Simulation summary

Crystal	Space group	Case	Method	Remark	Result	measured
HfFeIn5	Pmmm	neutral Hf-on-Fe antisite, 28-atom cell, from the pure elements	DFT-PBEsol	-	formation enthalpy 1.09 eV	-
PtHg	-	(110) surface slab, with a thickness of about 8 Å	DFT-PBEsol	-	work function Φ 4.87 eV	-
Ba2MgAl2As4	C2/m	(010) surface, 4.0 Å film	DFT (r2SCAN)	-	average nearest-neighbor distance ⟨d$_{NN}$⟩ 2.557 Å; slab thickness between the outermost nuclei 4.244 Å; shortest interatomic distance d$_{min}$ 2.323 Å	-
YPt$_4$Ge	-	(001) surface slab, thickness: approx. 14 Å, indexing: ordered cell, substitution: La for outermost Y	DFT-PBEsol	-	average nearest-neighbor distance ⟨d$_{NN}$⟩ 2.588 Å; vertical distance between the top and bottom atoms 11.93 Å; d$_{NN}$ between a substituted site and the rest of the film 2.916 Å	-
stannite Cu$_2$CdSnSe$_4$	I$\bar{4}$2m	Na replacing Sn (NaSn), 1 out of 4	PET-MAD-S 1.6 (machine-learned potential)	-	substitution energy 0.60 eV	-
BaFe$_2$Al$_9$	P6/mmm	Pt replacing Fe (PtFe), 1 out of 4	DFT (LDA)	-	substitution energy -1.46 eV	-
InGaAlP3	Cc	neutral P-on-Al antisite, 36-atom cell	TPSSh	-	calculated maximum gap around the Fermi energy 0.824 eV; calculated energy gap between occupied and unoccupied states 0.779 eV	-
Mo3Ir	Pm-3n	In substituting for Ir, 1 in 8	DFT-PBEsol	-	near-Fermi-level density of states (DOS, window half-width ≈ 0.4 eV) 1.007 states/eV per atom	-
Ni$_7$Zn$_3$ (010)	C2/m	3.6-Å-thick slab	DFT-PBEsol	-	work function Φ 4.81 eV	-
ZrSn$_3$S$_7$Se	Pm	ultrathin sheet, 1L	r²SCAN+D3(BJ)	-	valence band maximum below the vacuum level 6.48 eV	-
TiO$_2$-II	-	-	RS-DDH	-	calculated maximum gap around the Fermi energy 4.158 eV; calculated energy gap between occupied and unoccupied states 4.158 eV	TiO2 (Pbcn): band gap 3.18 eV (powder, nanostructure, valence-loss EELS and UV-VIS diffuse reflectance)
Y$_4$AlSiNO$_8$	P2$_1$/c	C replacing N (CN), 1 out of 4	DFT (r2SCAN)	-	net spin magnetization integrated over the cell 1 μB; highest spin moment of any atom 0.423 μB	-
Hf$_2$ZrV$_2$Se$_{10}$	C2/m	P replacing Se (P$_\text{Se}$) (next to 2 Hf and 1 V), x_P = 10%	MGGAC	-	near-Fermi-level density of states (DOS, window half-width ≈ 0.4 eV) 0.328 states/eV per atom; spin polarization ratio near the Fermi energy 50.08 %; net spin magnetization integrated over the cell 1.344 μB; highest spin moment of any atom 1.560 μB	-
MgNi3	P-4m2	-	DFT-PBEsol	-	elastic constant C$_{33}$ 234.1 GPa; elastic constant C$_{44}$ 91.00 GPa; Poisson's ratio (Hill) 0.286	-
Y10Ga3Bi3	P-62m	Zr substituting for Y (next to 3 Bi, 2 Ga and 10 Y), 1 in 20	DFT (r2SCAN)	-	lattice constant a 8.811 Å; lattice constant c 6.546 Å; mean dopant–neighbour distance over the 15 closest atoms 3.605 Å; volume change per atom -1.224 %	-
MgPt$_2$Al (100)	I4/mmm	4.1-Å-thick slab	DFT (LDA)	doubtful	work function Φ 4.39 eV	-